Simulation summary

Crystal	Space group	System	Theory	Net magnetic moment [μB per atom]	measured
MnFePd3Ni3	Pmmm	at 1.5 GPa	GGA-PBEsol	1.21	-
calcite-type BO$_{3}$V	-	-1.2% (0001) biaxial strain	GGA-PBEsol	0.40	unstrained BO3V (R-3c): saturation moment per atom 0.362 μB (single crystal, static magnetisation)
CrFe$_{3}$O$_{6}$	R3	-	PBE+U	0.20	-
hexagonal Gd$_{2}$O$_{3}$	P-3m1	-	WC+U	2.80	-